Computed values

Task: estimate the OFR2 result for FeIr3 in P63/mmc (remark: not the ground state).
Answer: atomic volume 13.6 A^3/atom

Q: What does MACE-MPA-0 (machine-learned potential) give for La6In2C in Fm-3m (pressure: 1.5 GPa)?
A: The atomic volume is 29.0 A^3/atom.

Task: estimate the EAM (force field) result for MoW6 in C2/m (pressure: 6 GPa).
Answer: atomic volume 15.6 A^3/atom

Q: What does DFT (r2SCAN) give for cubic PbVO3 in Pm-3m?
A: The atomic volume is 11.6 A^3/atom.
In the lab, PbVO3 (P4mm) shows a volume of 13.49 Å³/atom (293 K, diffraction).

Q: What does PET-OMat-S (machine-learned potential) give for Ta5VCo10 in Immm?
A: The atomic volume is 12.9 A^3/atom.

Q: What does DFT-PBEsol give for WPd7 in Fm-3m?
A: The atomic volume is 14.6 A^3/atom.

Task: estimate the hybrid DFT (HSE06) result for TaMoCo3Al3 in Pmm2.
Answer: atomic volume 14.0 A^3/atom

Q: What does hybrid DFT (HSE06) give for Mg4IrPtAl2 in P-6m2?
A: The atomic volume is 17.5 A^3/atom.

Task: estimate the DFT (r2SCAN) result for V2CSb in P63/mmc.
Answer: atomic volume 13.6 A^3/atom

Q: What does DFT (r2SCAN) give for Cu4AlGaO7 in P63/mmc?
A: The atomic volume is 10.7 A^3/atom.

Q: What does WC give for beta-brass (CuZn) in Pm-3m (-0.75% equibiaxial strain in (111))?
A: The atomic volume is 12.3 A^3/atom.
In the lab, unstrained CuZn (Pm-3m) shows a volume of 12.77 Å³/atom (diffraction).

Q: What does PET-MAD-S 1.6 (machine-learned potential) give for HfV3O6 in R-3 (-0.8% equibiaxial strain in (0001))?
A: The atomic volume is 12.0 A^3/atom.

Task: estimate the BEEF-vdW result for Al6PSb5 in Pmmm (pressure: 3 GPa).
Answer: atomic volume 20.4 A^3/atom

Q: What does hybrid DFT (HSE06) give for magnesium orthogermanate (Mg2GeO4) in Imma?
A: The atomic volume is 10.2 A^3/atom.
Experiment gives Mg2GeO4 (Fd-3m) a volume of 10.01 Å³/atom (diffraction).

Task: estimate the PET-OMAD-S (machine-learned potential) result for MgSc2Ir in P4/mmm (+1% biaxial strain in the (110) plane).
Answer: atomic volume 19.9 A^3/atom

Task: estimate the DFT (r2SCAN) result for W2VO6 in P42/mnm.
Answer: atomic volume 10.8 A^3/atom

Q: What does r2SCAN+rVV10 give for LaScAl2O6 in P4/mmm (pressure: 6 GPa)?
A: The atomic volume is 9.8 A^3/atom.

Task: estimate the DFT-PBEsol result for CoNi7 in P-6m2.
Answer: atomic volume 10.4 A^3/atom

Q: What does SevenNet-l3i5 (machine-learned potential) give for TiMoIrO9 in P4mm?
A: The atomic volume is 14.2 A^3/atom.

Q: What does r2SCAN+rVV10 give for Ba2CoAgN in P4/mmm?
A: The atomic volume is 23.3 A^3/atom.

Task: estimate the DFT (r2SCAN) result for Ba4CaO5 in I4/m.
Answer: atomic volume 19.8 A^3/atom

Q: What does MACE-MPA-0 (machine-learned potential) give for Pb4Sn2Se5Te in P3m1 (pressure: 8 GPa)?
A: The atomic volume is 26.5 A^3/atom.

Q: What does hybrid DFT (HSE06) give for CsRbOsO4 in I-4?
A: The atomic volume is 27.8 A^3/atom.

Q: What does DFT-PBEsol give for CoPdInSb in Pmn21?
A: The atomic volume is 17.6 A^3/atom.